Calculated properties

Mn3Ni (I4/mmm), (100) surface, 8.7 Å film
functional: DFT (r2SCAN)
remark: doubtful
vacuum work function: 4.19 eV

Zr₃TaSi₂(110) surface (Fmm2), thickness t = 6.8 Å
functional: DFT-PBEsol
vacuum work function: 3.50 eV

Ru₂ZnAl₃(101) surface (P4/mmm), thickness t = 8.7 Å
functional: DFT-PBEsol
vacuum work function: 4.04 eV

La₃Pt₄Ge₂(001) surface (C2/m), thickness t = 16.5 Å
functional: hybrid DFT (HSE06)
vacuum work function: 3.59 eV

ZrRuAl(10-10) surface (P-62m), thickness t = 8.4 Å
functional: MS-B86bl
vacuum work function: 3.67 eV

Mn₂ZrGe₂(100) surface (I4/mmm), thickness t = 7.5 Å
functional: DFT-PBEsol
vacuum work function: 4.45 eV

MnRh₃Pt(010) surface (P2₁/m), thickness t = 7.6 Å
functional: DFT-PBEsol
remark: not the ground state
vacuum work function: 5.05 eV

Ru₃Co₃Ni₂Al₄(100) surface (P2/m), thickness t = 18.2 Å
functional: DFT (r2SCAN)
remark: doubtful
vacuum work function: 4.81 eV

YAu₂Ga₂(100) surface (I4/mmm), thickness t = 6.0 Å
functional: r²SCAN+SOC
vacuum work function: 4.03 eV

MoAs₂(110) surface (Cmc2₁), thickness t = 9.3 Å
functional: optB88-vdW
vacuum work function: 4.96 eV

TaSi₂C₃(100) surface (I-4m2), thickness t = 4.8 Å
functional: DFT-PBEsol
vacuum work function: 4.57 eV

AlBAs2 (R3m), (11-20) surface, 5.5 Å film
functional: DFT-PBEsol
remark: doubtful
vacuum work function: 5.02 eV

CrMn2Ni (Fm-3m), (110) surface, 8.0 Å film
functional: DFT (r2SCAN)
vacuum work function: 4.24 eV

Ti₂Zn₅Si(100) surface (Pbam), thickness t = 5.5 Å
functional: hybrid DFT (HSE06)
vacuum work function: 3.53 eV

Pt₅PdCu₄(101) surface (P4/mmm), thickness t = 10.8 Å
functional: hybrid DFT (HSE06)
vacuum work function: 4.95 eV

VCoNi₂Si₅(010) surface (Imm2), thickness t = 5.7 Å
functional: hybrid DFT (HSE06)
vacuum work function: 4.84 eV

bcc Cr(311) surface, thickness t = 8.9 Å
functional: r²SCAN+rVV10
vacuum work function: 4.15 eV
experimental value: Cr (Im-3m): work function 4.5 eV

Zr₃Nb₂N₅(100) surface (C2/m), thickness t = 18.4 Å
functional: hybrid DFT (HSE06)
vacuum work function: 4.60 eV

Mg3YCu3, (0001) film, about 9 Å thick (on the ordered crystal's own axes), with Li for the outermost Mg
functional: hybrid DFT (HSE06)
vacuum work function: 3.26 eV

AgZnGa(110) surface (I4mm), thickness t = 12.2 Å
functional: DFT (r2SCAN)
vacuum work function: 4.29 eV

LaTaSi₃, thin film exposing the (11-20) face, slab thickness of about 9 Å, indexed in the ordered cell, Si atoms nearest the surface replaced with Ga
functional: DFT (r2SCAN)
vacuum work function: 4.34 eV

Ni8Ga2Sb, (001) film, about 11 Å thick (on the ordered crystal's own axes), with Ru for the outermost Ni
functional: DFT-PBEsol
vacuum work function: 4.52 eV

PdPtSb₂(10-10) surface (P-3m1), thickness t = 7.1 Å
functional: DFT (LDA)
vacuum work function: 4.83 eV

CoPd₂(001) surface (Immm), thickness t = 12.1 Å
functional: DFT-PBEsol
vacuum work function: 4.73 eV